Calculated properties

At the N12 level, TiTaO4 (P21/c) shows a density of states within about 0.4 eV of the Fermi energy of 0.447 states/eV per atom, a spin polarisation in the vicinity of the Fermi level of 59.62 % and a maximum spin magnetic moment on a single atom of 0.744 μB. At the AM05 level, FeZn6 (Fm-3m) (spins ferromagnetic) shows a density of states within about 0.4 eV of the Fermi energy of 0.327 states/eV per atom and a maximum spin magnetic moment on a single atom of 1.408 μB. According to LDA, Hf5ZrSe8 (P1) (+1% uniaxial strain along [001]) has a density of states within about 0.4 eV of the Fermi energy of 0.536 states/eV per atom. At the PBEsol level, Mn3S2Te (#186) shows a density of states within about 0.4 eV of the Fermi energy of 0.659 states/eV per atom, a spin polarisation in the vicinity of the Fermi level of -62.13 % and a maximum spin magnetic moment on a single atom of 4.085 μB. According to r²SCAN+rVV10, FeSrN2 (#64) (+1.5% biaxial strain in the (100) plane) has a density of states within about 0.4 eV of the Fermi energy of 0.603 states/eV per atom. According to LDA, SnV2ZrSe8 (#164) (no spin) has a density of states within about 0.4 eV of the Fermi energy of 0.655 states/eV per atom. According to r²SCAN+D3(BJ), Bi4InSe7 (#164) (+2% biaxial strain in the (0001) plane) (remark: doubtful: the average over energy may be far from the value at the Fermi level itself, and can even change the other way) has a density of states within about 0.4 eV of the Fermi energy of 0.245 states/eV per atom. According to PBEsol, AlZnMg2 (#11) (P21/m order with 100% unlike pairs) has a density of states within about 0.4 eV of the Fermi energy of 0.346 states/eV per atom and an energy relative to the ordered Amm2 structure of 1.350 meV atom⁻¹. At the PBEsol level, ScLa2Te (#67) (on the lattice of La2BiTe) shows a density of states within about 0.4 eV of the Fermi energy of 1.565 states/eV per atom. At the r2SCAN level, Fe2NbBa3S9 (#164) shows a density of states within about 0.4 eV of the Fermi energy of 0.433 states/eV per atom, a spin polarisation in the vicinity of the Fermi level of -25.13 % and a maximum spin magnetic moment on a single atom of 3.507 μB. At the LDA level, NpSi2 (#15) shows a density of states within about 0.4 eV of the Fermi energy of 1.921 states/eV per atom and a maximum spin magnetic moment on a single atom of 3.250 μB. According to HSE06, Al2Fe5Si (#69) has a density of states within about 0.4 eV of the Fermi energy of 0.227 states/eV per atom and a maximum spin magnetic moment on a single atom of 3.155 μB. According to PBEsol, TaIn2O4 (Imma) has a density of states within about 0.4 eV of the Fermi energy of 0.181 states/eV per atom. At the mBEEF level, Co9WVTi (#160) (-3.6% biaxial strain in the (11-20) plane) shows a density of states within about 0.4 eV of the Fermi energy of 0.792 states/eV per atom. At the TM level, Pb7Nb10 (#162) shows a density of states within about 0.4 eV of the Fermi energy of 0.641 states/eV per atom. According to r2SCAN, InTl5Au6Ba2 (#6) has a density of states within about 0.4 eV of the Fermi energy of 0.379 states/eV per atom. According to LDA, SnCdPb2Te4 (#139) (remark: doubtful) has a density of states within about 0.4 eV of the Fermi energy of 0.202 states/eV per atom. According to HSE06+D3(BJ), Mo3TiS6Te2 (#156) (-0.8% biaxial strain in the (0001) plane) has a density of states within about 0.4 eV of the Fermi energy of 0.134 states/eV per atom. At the r2SCAN level, ZnNi9Sb2 (#123) shows a density of states within about 0.4 eV of the Fermi energy of 0.585 states/eV per atom, a spin polarisation in the vicinity of the Fermi level of -18.99 %, a Voigt–Reuss–Hill shear modulus of 85.57 GPa, a VRH Young's modulus of 222.8 GPa, a C11 of 285.7 GPa and a C12 of 133.6 GPa. At the r2SCAN level, Hf4CoSe8 (C2/m) shows a density of states within about 0.4 eV of the Fermi energy of 0.281 states/eV per atom, a spin polarisation in the vicinity of the Fermi level of -3.14 % and a maximum spin magnetic moment on a single atom of 1.901 μB. At the PBEsol level, V3As2 (#83) (-4.5% biaxial strain in the (110) plane) shows a density of states within about 0.4 eV of the Fermi energy of 0.830 states/eV per atom, a spin polarisation in the vicinity of the Fermi level of 6.42 %, a maximum spin magnetic moment on a single atom of 0.615 μB, an energy relative to the unstrained structure of 57.24 meV atom⁻¹ and a mean in-plane stress σ∥ (positive = tensile) of -14.70 GPa. According to N12, SnAu2SrBa (#5) (Imm2 order with 100% unlike pairs) has a density of states within about 0.4 eV of the Fermi energy of 0.405 states/eV per atom. At the r2SCAN level, GaCr2N (#160) (spins ferromagnetic) shows a density of states within about 0.4 eV of the Fermi energy of 0.437 states/eV per atom, a spin polarisation in the vicinity of the Fermi level of 7.49 % and a maximum spin magnetic moment on a single atom of 2.559 μB. Experimentally, GaCr2N (P63/mmc) has an ordered moment of 1.56 μB (for Cr, 6 K, neutron powder diffraction). At the PBEsol level, pyrochlore V2Y2O7 shows a density of states within about 0.4 eV of the Fermi energy of 0.478 states/eV per atom, a spin polarisation in the vicinity of the Fermi level of 97.81 % and a maximum spin magnetic moment on a single atom of 1.005 μB.